First-principles data

formula; space group; case; theory; remark; result; observed
cubic Pt2 Si1; Fm3̄m, #225; -; DFT (PBEsol); -; formation energy from the elements -0.74 eV/atom; Pt2 Si1 (I4/mmm): formation enthalpy = -213 kJ/mol (298 K)
monoclinic H1 Te2 Y1; P2₁/m, #11; -; vdW-DF2; -; electron effective mass m* 0.86 m_e; -
full-Heusler Fe₂GaV; -; (001) biaxial strain, ε = -2.25%; HSE06 hybrid DFT; without LO-TO splitting; highest Γ-point phonon frequency 356 cm-1; -
zinc-blende CdSe; -; -; PET-OMat-S (machine-learned potential); -; "directionally averaged lattice thermal conductivity κL at 300 K 10.33 W m-1 K-1; average lattice thermal conductivity of the isotopically pure crystal at 300 K 10.64 W m-1 K-1"; CdSe (P63mc): thermal conductivity = 0.063 W/(cm K) (300 K)
rhombohedral Au1 Ba2 Cu1; R3m, #160; uniaxial [11̄00] strain of -2.4%; r2SCAN+SOC; -; "electronic density of states near the Fermi level (within about 0.2 eV) 0.675 states/eV per atom; mean Fermi speed 3.347 10⁵ m/s"; -
monoclinic F1 O3 Te1 Tl1; P2₁/m, #11; -; DFT (PBEsol); -; electron effective mass m* 0.80 m_e; -
rhombohedral Ag1 Cu1 F6; R3̄, #148; (112̄0) biaxial strain, ε = -1.2%; PBEsol+U; doubtful: a missing or small moment may come from starting with too little spin, or none; max. atomic spin moment ms 0.006 μB; -
monoclinic Te3 Ti1; P2₁/m, #11; -; DFT-LDA; doubtful: it includes the strain energy of another functional's geometry; formation energy from the elements -0.51 eV/atom; -
hexagonal Ba1 Zn2; P6/mmm, #191; -; r2SCAN meta-GGA; -; "electronic density of states near the Fermi level (within about 0.4 eV) 0.792 states/eV per atom; orientationally averaged unscreened plasma frequency 4.732 eV; free-carrier plasma energy in the ab plane 4.846 eV; Drude plasma frequency for light polarized along c 4.496 eV; direction-averaged ρλ 14.68 10⁻¹⁶ Ω m²; in-plane ρ0 × λ (⊥ c) 15.38 10⁻¹⁶ Ω m²"; -
rhombohedral Mg2 S1 Te4 Zn3; R3m, #160; (112̄0) biaxial strain, ε = +1.5%; CAM-B3LYP; -; calculated minimum direct band gap 4.405 eV; -
tetragonal In1 Sn1; P4/mmm, #123; uniaxial [100] strain of -2%; HSE06 hybrid DFT; -; "electronic density of states near the Fermi level (within about 0.2 eV) 0.433 states/eV per atom; mean Fermi speed 12.28 10⁵ m/s"; -
tetragonal As2 Ni2 Sr1; I4/mmm, #139; (100) plane strained biaxially by +3%, remaining dimensions unchanged; DFT (PBEsol); -; "average nearest-neighbour interatomic distance 2.539 Å; shortest Sr–neighbor distance in the first coordination shell 3.306 Å; distance from strontium to the furthest atom in its first coordination sphere 4.234 Å"; -
monoclinic ordered InCl₀.₄Br₀.₆; C2/m, #12; -; optB88-vdW; -; average volume per atom 35.2 Å³ per atom; -
LaNiZnAl; R3m; -; DFT (PBEsol); -; formation energy from the elements -0.41 eV/atom; -
Ta5V2; R-3m; -; DFT (PBEsol); -; bulk resistivity at room temperature 25.9 μΩ cm; -
trigonal ordered AlAs₀.₂₅Sb₀.₇₅; P3m1, #156; +3% strain along [0001], no Poisson relaxation; r2SCAN meta-GGA; -; calculated band gap Eg 0.63 eV; -
cubic B1 C4 Cu1 N4; P4̄3m, #215; uniaxial [001] strain of -1.5%; HSE06 hybrid DFT; -; "calculated minimum direct band gap 4.936 eV; elastic strain energy 0.170 meV/atom; uniaxial stress σ (positive in tension) -0.251 GPa"; -
monoclinic Mg1 Sn1 Te4 Zn2; C2/m, #12; -; HSE06 hybrid DFT; without LO-TO splitting; highest Γ-point phonon frequency 204 cm-1; -
orthorhombic Si2 Y1; Fddd, #70; -; HSE06 hybrid DFT; -; average volume per atom 19.0 Å³ per atom; Si2 Y1 (P6/mmm): volume = 17.53 Å³/atom (diffraction)
SrS3; P-421m; -; DFT-LDA; -; average volume per atom 20.5 Å³ per atom; -
tetragonal Fe1 Mn3 Ni2; P4/mmm, #123; (110) biaxial strain, ε = -3%; SevenNet-l3i5 (machine-learned potential); doubtful: it relaxed to a cell whose proportions differ from the given one's by over 8%; "elastic strain energy 28.73 meV/atom; average in-plane stress (tensile positive) -13.54 GPa"; -
monoclinic Pt1 S1 Se1; C2/m, #12; (100) biaxial strain, ε = +1.2%; HSE06+D3(BJ); without LO-TO splitting; highest Γ-point phonon frequency 353 cm-1; -
hexagonal P3 W2; P6̄m2, #187; -; HSE12s; -; "electronic density of states near the Fermi level (within about 0.2 eV) 0.178 states/eV per atom; Hill-averaged shear modulus GH 113.8 GPa; polycrystalline Young's modulus (Hill) 289.3 GPa; C11 311.1 GPa; C12 96.41 GPa; C13 164.0 GPa"; -
monoclinic In2 O7 Ti2; C2/m, #12; (001) plane strained biaxially by -3%, remaining dimensions unchanged; HSE06 hybrid DFT; -; "calculated minimum direct band gap 5.088 eV; elastic strain energy 28.54 meV/atom; average in-plane stress (tensile positive) -11.81 GPa"; -